Comparing methods with experiment: volume

Pb(SCN)Cl (Pnma): measured: 20.74 Å³/atom (293 K, diffraction) | calculated: r²SCAN+rVV10 20.45 Å³/atom; DFT (r2SCAN) 21.09 Å³/atom
K2TeO4 (Pnma): measured: 18.52 Å³/atom (diffraction) | calculated: DFT (r2SCAN) 19.37 Å³/atom
high-pressure orthorhombic FeP4: measured: 14.13 Å³/atom (diffraction) | calculated: SevenNet-0 (machine-learned potential) 14.21 Å³/atom; DFT (r2SCAN) 14.08 Å³/atom; DFT (PBEsol) 13.73 Å³/atom; DFT-LDA 13.61 Å³/atom; PET-OMat-S (machine-learned potential) 14.15 Å³/atom; DFT (PBE) 14.21 Å³/atom; OFR2 14.02 Å³/atom; hybrid DFT (HSE06) 13.93 Å³/atom
NdHg (Pm-3m): measured: 26.98 Å³/atom (diffraction) | calculated: DFT (r2SCAN) 27.71 Å³/atom; SevenNet-0 (machine-learned potential) 28.38 Å³/atom; DFT (PBEsol) 26.93 Å³/atom
Lu2Cu(SO4)2(TeO3)2 (P-1): measured: 13.99 Å³/atom (298 K, diffraction) | calculated: DFT (r2SCAN) 14.05 Å³/atom; r²SCAN+U 14.05 Å³/atom; r²SCAN+rVV10 13.68 Å³/atom
tetragonal Na3PS4 (P-421c): measured: 21.44 Å³/atom (300 K, diffraction) | calculated: DFT-LDA 19.69 Å³/atom; OFR2 20.64 Å³/atom; PET-OMat-S+D3(BJ) (machine-learned potential) 20.2 Å³/atom; hybrid DFT (HSE06) 21.64 Å³/atom; DFT (PBEsol) 20.8 Å³/atom; DFT (r2SCAN) 21.32 Å³/atom; r²SCAN+D3 20.55 Å³/atom; PBE0 21.58 Å³/atom
AuTe2I (Pmma): measured: 30.24 Å³/atom (diffraction) | calculated: DFT (PBE) 32.35 Å³/atom; LAK 34.44 Å³/atom; DFT (r2SCAN) 31.92 Å³/atom; PET-OMat-S (machine-learned potential) 32.24 Å³/atom; r²SCAN+rVV10 30.98 Å³/atom; DFT (PBEsol) 29.87 Å³/atom; SevenNet-l3i5 (machine-learned potential) 32.58 Å³/atom; optB88-vdW 31.34 Å³/atom
Sc3CoC4 (Immm): measured: 11.11 Å³/atom (293 K, diffraction) | calculated: DFT (PBE) 11.11 Å³/atom; PET-MAD-S 1.6 (machine-learned potential) 11.01 Å³/atom; SevenNet-0 (machine-learned potential) 11.18 Å³/atom; DFT (PBEsol) 10.78 Å³/atom; MACE-MPA-0 (machine-learned potential) 11.08 Å³/atom; r²SCAN+rVV10 10.98 Å³/atom; DFT-LDA 10.53 Å³/atom; DFT (r2SCAN) 11.05 Å³/atom